Simulation summary

Fe2CoAl2Ga2 in Fmmm, no. 69, superlattice period 1 + 1 / PET-OMat-S (machine-learned potential) / B0 147 GPa
NpGa2 in P6/mmm, no. 191 / r2SCAN-L (remark: doubtful: it includes the strain energy of another functional's geometry) / formation energy -0.29 eV per atom
HfZrW2Si2 in Fmm2 / r2SCAN+SOC (remark: doubtful: it includes the strain energy of another functional's geometry) / formation energy -0.44 eV per atom
ZrSeHI, two-dimensional (2D) nanosheet, parallel bilayer, Se-on-Zr stacking / HSEsol (remark: doubtful) / E_vac − E_VBM 3.33 eV
ordered CrRuFeIn0.5Ga0.5 in P-4m2, no. 115, superlattice period 1 + 1 / N12 / DOS within ~0.4 eV of EF 1.038 states/eV per atom / spin polarization near EF 57.81 % / largest single-site spin moment (m_max) 1.775 μB
ordered La2Se1.5S1.5 in Pm, no. 6, superlattice period 1 + 1 / PBEsol / median optical transition energy E_med 4.758 eV
La2Ni2Sn2SiGe in Amm2, 1 + 1 superlattice / HSE06 / computed electronic band gap 0.00 eV
ordered Hf0.5Ti0.5Cr2 in Pmma, no. 51, superlattice period 2 + 2 / HSE06 / formation energy 0.66 eV per atom
Ca2Sn4Se3S3 in P2/c, 2 + 2 superlattice / PBEsol / B0 57 GPa
ordered Ag2SiTe0.5S0.5Se2 in Cm, no. 8, superlattice period 1 + 1 / HSE06 / computed electronic band gap 1.77 eV
La2Lu2SiGeO in P4/mmm, no. 123, superlattice period 2 + 2 / HSE06 / computed electronic band gap 0.00 eV
CuNi in P-6m2, no. 187, superlattice period 3 + 3 / vdW-DF / net magnetic moment μ 0.25 μ_B/atom
CaLaTeSe in P4/mmm, no. 123, superlattice period 3 + 3 / PBEsol / formation energy -1.77 eV per atom
BaSrCuO3 in Pmmm, no. 47, superlattice period 1 + 1 / PBEsol (remark: doubtful) / net magnetic moment μ 0.03 μ_B/atom
TiSnO4 in P2/c, no. 13, superlattice period 1 + 1 / r2SCANh / median optical transition energy E_med 8.119 eV
NdCo2Cd in Pmma, no. 51 / r2SCAN / spin polarization near EF 12.39 % / largest single-site spin moment (m_max) 2.681 μB
Y4GePTe2 in Cmmm, no. 65 / MS-B86bl / DOS within ~0.4 eV of EF 0.262 states/eV per atom
Mg2Ag3Hg in P-3m1, no. 164 / HSE06 / computed electronic band gap 0.00 eV
AuAlS2 in P3m1, no. 156 / HSE06 (remark: doubtful) / electron band mass 0.19 mₑ
Gd3GaO in Pm-3m / PBEsol+SOC / net magnetic moment μ 4.18 μ_B/atom
Sr2MnZnO2SeS in P3m1, no. 156, superlattice period 2 + 2 / N12-SX (remark: doubtful: the result may have an error that comes from the set-up or the analysis) / photon energy at which the absorption coefficient reaches 10 μm⁻¹ 4.370 eV
BSe, two-dimensional (2D) nanosheet, parallel bilayer, Se-on-B stacking / rVV10 / binding energy per unit area between the two layers 0.346 J/m²
SnPbSb2O4Cl2 in Amm2, no. 38 / LDA / electron band mass 0.31 mₑ
LaZnAlGaGe in P4mm, no. 99, superlattice period 1 + 1 / r2SCAN / DOS within ~0.4 eV of EF 0.417 states/eV per atom
GdZn2Si2 in I4/mmm, no. 139 / r2SCAN / DOS within ~0.4 eV of EF 0.344 states/eV per atom / spin polarization near EF -9.05 % / largest single-site spin moment (m_max) 6.794 μB
TiCrAu10 in Pmmm, no. 47, superlattice period 1 + 1 / MS0 / DOS within ~0.4 eV of EF 0.476 states/eV per atom / spin polarization near EF 16.87 % / largest single-site spin moment (m_max) 3.773 μB
SrY2S4 in P2/m / PBEsol / volume 26.2 Å3/atom
ordered Ta0.5Nb0.5Co2 in F-43m, no. 216, superlattice period 1 + 1 / RPA@PBEsol (remark: doubtful: it includes the strain energy of another functional's geometry) / formation energy -0.12 eV per atom
GaVO4 in I-4 / r2SCAN (remark: doubtful) / directionally averaged hole effective mass (harmonic mean) 5.198 mₑ
TaAlSi in Pmn21, no. 31, superlattice period 2 + 2 / TM (remark: doubtful: it includes the strain energy of another functional's geometry) / formation energy -0.32 eV per atom
ordered YIn0.5Ga0.5CO in P3m1, no. 156, superlattice period 2 + 2 / HSE06 / formation energy -1.35 eV per atom
InS in Pnnm, no. 58 / r2SCAN / volume 24.8 Å3/atom; vs experimental value: volume = 23.29 Å³/atom (diffraction)